Computed values

Crystal, Symmetry, System, Method, Result, experimental value
Sr2ZnMoO6, Fm-3m, -3% biaxial strain in the (110) plane, GGA-PBE, theoretical density 5.770 g/cm^3; mean nearest-neighbour (NN) spacing 2.085 Å; minimum distance from O to its nearest neighbors 1.895 Å; maximum first-shell bond length around oxygen 2.086 Å; ε⊥ (normal to the (110) plane) 2.659 %, -
HfNb3O8, "Pmmm, No. 47", -, GGA-PBEsol, theoretical density 6.797 g/cm^3; mean nearest-neighbour (NN) spacing 2.028 Å; unit-cell edge length a 3.007 Å; unit cell dimension b 6.862 Å; lattice constant c 6.930 Å; mean bond length between the Nb site and its 6 nearest neighbours 2.052 Å, -
Lu2TiAlO6, "I4/m, No. 87", -, GGA-PBEsol, theoretical density 8.252 g/cm^3; mean nearest-neighbour (NN) spacing 1.966 Å; unit-cell edge length a 5.248 Å; lattice constant c 7.610 Å; mean bond length between the Ti site and its 6 nearest neighbours 1.977 Å, -
In3Ag5O4, "P2, No. 3", -, r2SCAN meta-GGA, "theoretical density 6.957 g/cm^3; mean nearest-neighbour (NN) spacing 2.113 Å; unit-cell edge length a 4.691 Å; unit cell dimension b 7.530 Å; lattice constant c 6.415 Å; ∠(a, c) of the conventional cell 93.08 °", -
Ag2ZnSiSe4, P1, -, GGA-PBE, theoretical density 5.180 g/cm^3; mean nearest-neighbour (NN) spacing 2.405 Å; unit-cell edge length a 6.918 Å; unit cell dimension b 6.939 Å; lattice constant c 13.58 Å, -
HfSiN2O, "Cm, No. 8", -, GGA-PBE, "theoretical density 5.721 g/cm^3; mean nearest-neighbour (NN) spacing 1.789 Å; unit-cell edge length a 5.535 Å; unit cell dimension b 9.901 Å; lattice constant c 5.385 Å; ∠(a, c) of the conventional cell 99.65 °", -
YAlTaNbO8, "P2, No. 3", -, r2SCAN meta-GGA, "theoretical density 6.239 g/cm^3; mean nearest-neighbour (NN) spacing 1.929 Å; unit-cell edge length a 4.802 Å; unit cell dimension b 5.659 Å; lattice constant c 5.072 Å; ∠(a, c) of the conventional cell 91.16 °", -
MgZnO2, "Fd-3m, No. 227", -, r2SCAN meta-GGA, theoretical density 5.313 g/cm^3; mean nearest-neighbour (NN) spacing 2.108 Å; unit-cell edge length a 8.474 Å, -
GaAlSb2, R3m, -, GGA-PBEsol, theoretical density 4.877 g/cm^3; mean nearest-neighbour (NN) spacing 2.655 Å; unit-cell edge length a 4.346 Å; lattice constant c 42.49 Å; mean bond length between the Sb site and its 4 nearest neighbours 2.659 Å, -
Ba3HfSnO7, "I4mm, No. 107", -, GGA-PBEsol, theoretical density 7.313 g/cm^3; mean nearest-neighbour (NN) spacing 2.236 Å; unit-cell edge length a 4.157 Å; lattice constant c 21.58 Å; d_avg (Ba site to first-shell neighbours) 2.890 Å, -
Cd3WS6, "Fm-3m, No. 225", -, GGA-PBE, theoretical density 4.943 g/cm^3; mean nearest-neighbour (NN) spacing 2.599 Å; unit-cell edge length a 9.860 Å; d_avg (Cd site to first-shell neighbours) 3.307 Å, -
In3PAs2, "Imm2, No. 44", -, r2SCAN meta-GGA, theoretical density 5.279 g/cm^3; mean nearest-neighbour (NN) spacing 2.588 Å, -
Au4Ag5Sn3, "P3m1, No. 156", -, GGA-PBEsol, theoretical density 12.55 g/cm^3; mean nearest-neighbour (NN) spacing 2.828 Å; unit-cell edge length a 4.718 Å; lattice constant c 11.55 Å; d_avg (Au site to first-shell neighbours) 3.013 Å, -
stannic chloride, "P2/c, No. 13", -, r2SCAN+D3(BJ), "theoretical density 3.257 g/cm^3; mean nearest-neighbour (NN) spacing 2.396 Å; unit-cell edge length a 6.306 Å; unit cell dimension b 7.192 Å; lattice constant c 6.183 Å; ∠(a, c) of the conventional cell 108.7 °", -
Ag4Rh2HgSi, "R3m, No. 160", -, DFT-LDA, theoretical density 11.74 g/cm^3; mean nearest-neighbour (NN) spacing 2.558 Å; unit-cell edge length a 4.427 Å; lattice constant c 21.65 Å; d_avg (Ag site to first-shell neighbours) 2.849 Å, -
CdZnSSe, R3m, -, GGA-PBE, theoretical density 4.832 g/cm^3; mean nearest-neighbour (NN) spacing 2.440 Å; unit-cell edge length a 4.123 Å; lattice constant c 20.23 Å; mean bond length between the Cd site and its 4 nearest neighbours 2.582 Å, -
marcasite-type RuP2, Pnnm, -, GGA-PBE, theoretical density 6.133 g/cm^3; mean nearest-neighbour (NN) spacing 2.286 Å; unit-cell edge length a 5.140 Å; unit cell dimension b 5.922 Å; lattice constant c 2.900 Å; mean bond length between the P site and its 6 nearest neighbours 2.530 Å, "density 6.26 g/cm³ (loellingite, 298 K), a = 5.117, b = 5.891, c = 2.871 Å (diffraction, on the paper's own axes)"
manganese diselenide, "Pa-3, No. 205", -, DFT-LDA, theoretical density 7.458 g/cm^3; mean nearest-neighbour (NN) spacing 2.376 Å; unit-cell edge length a 5.745 Å; mean bond length between the Mn site and its 6 nearest neighbours 2.376 Å, -
γ''-Ni3Nb, I4/mmm, -, GGA-PBE, theoretical density 9.019 g/cm^3; mean nearest-neighbour (NN) spacing 2.571 Å; unit-cell edge length a 3.636 Å; lattice constant c 7.490 Å; mean bond length between the Nb site and its 12 nearest neighbours 2.597 Å, "a = 3.62, c = 7.41 Å (D022)"
AlPt3, Pm-3m, -, GGA-PBEsol, theoretical density 17.44 g/cm^3; mean nearest-neighbour (NN) spacing 2.742 Å; unit-cell edge length a 3.877 Å; mean bond length between the Al site and its 12 nearest neighbours 2.742 Å, a = 3.876 Å (Cu3Au type); AlPt3 (phase not stated): density 17.453 g/cm³ (X-ray)
NaAgS, "Pnma, No. 62", at 4 GPa, GGA-PBE, theoretical density 4.930 g/cm^3; mean nearest-neighbour (NN) spacing 2.643 Å; minimum distance from Na to its nearest neighbors 2.802 Å; maximum first-shell bond length around sodium 3.153 Å; ΔV/V0 -24.74 %, -
Au3PdSn4, "P2/m, No. 10", -, GGA-PBE, "theoretical density 10.59 g/cm^3; mean nearest-neighbour (NN) spacing 2.821 Å; unit-cell edge length a 5.697 Å; unit cell dimension b 4.317 Å; lattice constant c 7.473 Å; ∠(a, c) of the conventional cell 90.37 °", -
Mg3CdZn2Te6, "P3m1, No. 156", -, GGA-PBEsol, theoretical density 4.725 g/cm^3; mean nearest-neighbour (NN) spacing 2.711 Å; unit-cell edge length a 4.462 Å; lattice constant c 22.05 Å; mean bond length between the Te site and its 4 nearest neighbours 2.741 Å, -
rock-salt hafnium mononitride, "Fm-3m, No. 225", -, GGA-PBE, theoretical density 13.71 g/cm^3; unit-cell edge length a 4.535 Å; mean bond length between the Hf site and its 6 nearest neighbours 2.267 Å, "density 13.9 g/cm³ (cubic), a = 4.518 Å (fcc)"